DFT results

Within GGA-PBEsol, Na3CuO3 in P42/mnm, #136 (+0.75% equibiaxial strain in (110)) is found to have an atomic volume of 13 Å³/atom. Experimentally, unstrained Na3CuO3 (Cmce) has a volume of 12.85 Å³/atom (diffraction).